{"formula": "barium lanthanum ruthenium oxide Ba₂LaRuO₆", "sg": "R3̄", "case": "+1.5% biaxial strain in the (0001) plane, other dimensions held", "xc": "r2SCAN+rVV10", "remark": "not the ground state", "largest single-site spin moment (m_max) [Bohr magnetons]": 2.096, "measured": "unstrained Ba2LaRuO6 (P-1): ordered moment = 1.96 μB (powder, for Ru, neutron diffraction)"}
{"formula": "titanium silver fluoride TiAgF₆", "sg": "P1̄", "xc": "HISS", "largest single-site spin moment (m_max) [Bohr magnetons]": 0.766}